Computed values

We ran PET-MAD-S 1.6 (machine-learned potential) on NaPbLaBr6 [P3] and found that its V/N is 29.1 Å^3/atom. When SnNiPd2 [P4/mmm, #123] is calculated with DFT-PBEsol, the V/N is 14.7 Å^3/atom. When SiC [P3m1] (+2% uniaxial strain along [1-100]) is calculated with GFN1-xTB (tight binding), the V/N is 11.4 Å^3/atom. Experimentally, unstrained SiC (R3m) has a volume of 10.35 Å³/atom (diffraction). When CuSiS2Se [C2/m, #12] (+3.6% isotropic strain within the (001) plane) is calculated with r²SCAN+rVV10, the V/N is 21.4 Å^3/atom.